Calculated properties

Formula, Space group, Case, Method, Theoretical bandgap energy [eV], experimental value
bismuth sulphide, -, "2D slab, under an in-plane biaxial strain of -2%", DFT (LDA), 1.15, -
TiHfCN, P4/mmm, "biaxial ε_∥ = -1.6%, (100) plane", DFT-PBE, 0.00, -
InAlPAs, P-4m2, constrained to the InGaPAs lattice, DFT-HSE06, 1.58, -
2H-gallium monophosphide, -, "biaxial ε_∥ = -1%, (10-10) plane", GW (G0W0@PBEsol), 1.93, "GaP (P63mc): band gap = 2.19 eV (nanostructure, film, 10 K, photoluminescence excitation)"